DFT results

orthorhombic Al2TaN3O (Immm) by HSE -> calculated band gap Eg 0.00 eV
trigonal CdZn2O3 (P3m1), under biaxial strain of +0.75% in the (10-10) plane by revPBE0 -> calculated band gap Eg 1.84 eV
hexagonal Cr2MoVN4 (P-6m2), -2.25% (0001) biaxial strain, out-of-plane dimension fixed by optB86b-vdW -> calculated band gap Eg 0.00 eV
tetragonal CuBeSe2 (I-42d), uniaxial strain ∥ [110]: +0.5% by GGA-PBEsol -> calculated band gap Eg 0.00 eV
trigonal Cr6Al2O (P-3m1) by HSE12s -> calculated band gap Eg 0.00 eV
trigonal GeBiTe3 (P-31m) by HSE06+D3(BJ) -> calculated band gap Eg 0.77 eV
Cu4As6N12O (I-43m), at 3 GPa by HSE -> calculated band gap Eg 0.00 eV
orthorhombic In8Al2AsPSb8 (C222) by HSE -> calculated band gap Eg 0.54 eV
orthorhombic BaLa2O4 (Cmcm), uniaxial strain ∥ [100]: -0.75% by GW (G0W0 from r2SCAN) -> calculated band gap Eg 3.89 eV
monoclinic sodium bismuth tungstate (C2/m) by sX-LDA -> calculated band gap Eg 3.91 eV [measured: NaBiW2O8 (alloy, I41/a): band gap = 3.6 eV (10 K, optical transmission)]
trigonal NbZr2SiC4 (P3m1) by r²SCAN -> calculated band gap Eg 0.00 eV
monoclinic C8H4N2Se2 (P21/c) by MN12-SX -> calculated band gap Eg 3.72 eV
orthorhombic BaAg2 (Imma), cell parameters taken from BaZn2 by GGA-PBEsol -> calculated band gap Eg 0.00 eV
Co2NiIr2Al5 (P-1), C2/m order by HSE -> calculated band gap Eg 0.00 eV
orthorhombic Y2NiPdGa (Imm2) by v2-sregTM -> calculated band gap Eg 0.00 eV
rhombohedral Fe3AlN4 (R3m), under biaxial strain of +2.4% in the (0001) plane by DFT-LDA -> calculated band gap Eg 0.00 eV
Sr2Ni6Sn (C2/m) by MGGAC -> calculated band gap Eg 0.00 eV
tetragonal Nb2Co3 (I4/mmm) by GGA-PBEsol -> calculated band gap Eg 0.00 eV
Os2PO5 (I41/amd) by BLYP -> calculated band gap Eg 0.00 eV
tetragonal GdSn3 (P4/mmm), uniaxial strain ∥ [110]: -1.5% by HSE -> calculated band gap Eg 0.00 eV
tetragonal Nb4CrFe3 (P4/mmm) by r2SCAN-L -> calculated band gap Eg 0.00 eV
monoclinic Cu2SiS3, P = 10 GPa by SCAN+rVV10 -> calculated band gap Eg 1.77 eV [measured: Cu2SiS3 (Cc) at ambient pressure: band gap = 2.56 eV (powder)]
TaAs2 (C2/m), +1.5% uniaxial strain along [010] by AM05 -> calculated band gap Eg 0.00 eV
orthorhombic Sr3ZrTi2O9 (Cmmm), P = 6 GPa by r²SCAN -> calculated band gap Eg 2.65 eV